As measured, Ti (P63/mmc) has a plasma energy of 2.52 eV (Drude fit by eye to infrared optical constants). At the AM05 level, Ti (P6/mmm) shows a density of states N(E) averaged over approximately EF ± 0.2 eV of 0.968 states/eV per atom, a Fermi velocity averaged over the Fermi surface of 2.329 10⁵ m/s, a direction-averaged ωp of 3.257 eV, an ab-plane unscreened plasma frequency of 3.244 eV, a Drude ħω_p (c-axis component) of 3.282 eV and a direction-averaged resistivity scaling figure of merit (ρ0λ) of 13.68 10⁻¹⁶ Ω m².
According to AM05, MoRuNiAl (P4mm) has a density of states N(E) averaged over approximately EF ± 0.2 eV of 0.732 states/eV per atom and a Fermi velocity averaged over the Fermi surface of 3.700 10⁵ m/s.
According to PBEsol, LiGa (Fd3̄m) (remark: doubtful) has a density of states N(E) averaged over approximately EF ± 0.2 eV of 0.127 states/eV per atom and a direction-averaged ωp of 2.907 eV.
At the PBE level, NbRuPtAl (P4mm) shows a density of states N(E) averaged over approximately EF ± 0.2 eV of 0.716 states/eV per atom and a Fermi velocity averaged over the Fermi surface of 3.911 10⁵ m/s.
According to PBE, WMoCV (P3m1) has a density of states N(E) averaged over approximately EF ± 0.2 eV of 1.007 states/eV per atom and a Fermi velocity averaged over the Fermi surface of 2.593 10⁵ m/s.
At the PBEsol level, Mo₃TiN₄ (Pm3̄m) (on the lattice of Hf3TiN4) (remark: doubtful) shows a density of states N(E) averaged over approximately EF ± 0.2 eV of 0.863 states/eV per atom.
According to PBE, VAs (P6₃/mmc) (on the lattice of VP) has a density of states N(E) averaged over approximately EF ± 0.2 eV of 0.596 states/eV per atom and a Fermi velocity averaged over the Fermi surface of 2.464 10⁵ m/s.
According to LDA, hexagonal close-packed Zn (at 4 GPa) has a density of states N(E) averaged over approximately EF ± 0.2 eV of 0.188 states/eV per atom and a Fermi velocity averaged over the Fermi surface of 14.61 10⁵ m/s.
At the PBE level, MoSi₂ (P6₄22) (on the lattice of CrSi2) shows a density of states N(E) averaged over approximately EF ± 0.2 eV of 0.023 states/eV per atom.
At the LDA level, GeO₂ (Fm3̄m) (remark: doubtful) shows a density of states N(E) averaged over approximately EF ± 0.2 eV of 0.019 states/eV per atom.
At the optB88-vdW level, CsCl-type MgAu shows a density of states N(E) averaged over approximately EF ± 0.2 eV of 0.270 states/eV per atom and a Fermi velocity averaged over the Fermi surface of 13.42 10⁵ m/s.
At the MS2 level, LaAl₆ (Pm3̄m) (remark: doubtful: the average over energy may be far from the value at the Fermi level itself, and can even change the other way) shows a density of states N(E) averaged over approximately EF ± 0.2 eV of 0.819 states/eV per atom.
Experimentally, Ir (Fm-3m) has a product of resistivity and mean free path of 3.8 10⁻¹⁶ Ω m² (film, 295 K, by Fuchs' model, Fuchs-Sondheimer fit of resistivity against thickness). At the LDA (VWN) level, fcc Ir shows a density of states N(E) averaged over approximately EF ± 0.2 eV of 0.898 states/eV per atom, a Fermi velocity averaged over the Fermi surface of 8.025 10⁵ m/s, a direction-averaged ωp of 10.77 eV and a direction-averaged resistivity scaling figure of merit (ρ0λ) of 3.659 10⁻¹⁶ Ω m².
According to LDA, YZn₅ (P6/mmm) has a density of states N(E) averaged over approximately EF ± 0.2 eV of 0.325 states/eV per atom.
According to r2SCAN, TiNb3 (P4/mmm) has a density of states N(E) averaged over approximately EF ± 0.2 eV of 1.592 states/eV per atom, a Fermi velocity averaged over the Fermi surface of 4.005 10⁵ m/s, an elastic modulus C11 of 214.9 GPa, an elastic modulus C12 of 129.6 GPa, an elastic modulus C13 of 125.3 GPa and an elastic modulus C33 of 196.9 GPa.
In the lab, MgB2 (P6/mmm) shows a plasma energy of 6.3 eV (roughly, along c, from the spectral weight below 1.7 eV, at room temperature, by ellipsometry and reflectivity, on a single crystal). In the lab, unstrained MgB2 (P6/mmm) shows a plasma energy of 6.3 eV (in the basal plane, 295 K, ellipsometry and reflectivity). At the r2SCAN level, AlB2-type MgB₂ (P6/mmm) (-1.6% uniaxial strain along [0001]) shows a density of states N(E) averaged over approximately EF ± 0.2 eV of 0.217 states/eV per atom, a Fermi velocity averaged over the Fermi surface of 8.813 10⁵ m/s, a direction-averaged ωp of 7.182 eV, an ab-plane unscreened plasma frequency of 7.203 eV, a Drude ħω_p (c-axis component) of 7.140 eV and a direction-averaged resistivity scaling figure of merit (ρ0λ) of 9.196 10⁻¹⁶ Ω m².
Measurements on Al (Fm-3m) at ambient pressure find a plasma energy of 15 eV and a product of resistivity and mean free path of 7.6 10⁻¹⁶ Ω m² (single crystal, by Fuchs' model, residual resistivity against thickness). At the PBE+D4 level, Al (Fm3̄m) (at 5 GPa) shows a density of states N(E) averaged over approximately EF ± 0.2 eV of 0.368 states/eV per atom, a Fermi velocity averaged over the Fermi surface of 14.69 10⁵ m/s, a direction-averaged ωp of 12.38 eV and a direction-averaged resistivity scaling figure of merit (ρ0λ) of 5.054 10⁻¹⁶ Ω m².
At the WC level, PdTe₂ (P3̄m1) (-1.5% uniaxial strain along [11-20]) shows a density of states N(E) averaged over approximately EF ± 0.2 eV of 0.502 states/eV per atom, a Fermi velocity averaged over the Fermi surface of 6.813 10⁵ m/s, a strain energy per atom of 1.165 meV atom⁻¹ and a uniaxial stress (+ tensile, − compressive) of -1.018 GPa.
At the revPBE level, AgMo (Cmme) shows a density of states N(E) averaged over approximately EF ± 0.2 eV of 0.608 states/eV per atom and a Fermi velocity averaged over the Fermi surface of 5.564 10⁵ m/s.
At the PBEsol level, ScAg₄ (I4/m) shows a density of states N(E) averaged over approximately EF ± 0.2 eV of 0.347 states/eV per atom, an arithmetic mean of the Voigt and Reuss shear moduli of 44.06 GPa, a Hill-averaged Young's modulus of 116.9 GPa, an elastic modulus C11 of 153.2 GPa, an elastic modulus C12 of 85.18 GPa and an elastic modulus C13 of 98.50 GPa.
According to PBE+SOC, TaTiMo₂ (Fm3̄m) has a density of states N(E) averaged over approximately EF ± 0.2 eV of 1.139 states/eV per atom and a Fermi velocity averaged over the Fermi surface of 4.918 10⁵ m/s.
At the LDA level, TaMo₂ (I4/mmm) shows a density of states N(E) averaged over approximately EF ± 0.2 eV of 0.432 states/eV per atom and a Fermi velocity averaged over the Fermi surface of 7.860 10⁵ m/s.
According to r2SCAN, HfTaN2 (P-6m2) (on the lattice of HfMoN2) has a density of states N(E) averaged over approximately EF ± 0.2 eV of 0.283 states/eV per atom, a Fermi velocity averaged over the Fermi surface of 5.250 10⁵ m/s, a direction-averaged ωp of 4.487 eV, an ab-plane unscreened plasma frequency of 3.853 eV, a Drude ħω_p (c-axis component) of 5.541 eV and a direction-averaged resistivity scaling figure of merit (ρ0λ) of 13.61 10⁻¹⁶ Ω m².
At the PBE level, Hf₃ZrN₄ (Pm3̄m) (on the lattice of Hf3TiN4) shows a density of states N(E) averaged over approximately EF ± 0.2 eV of 0.288 states/eV per atom.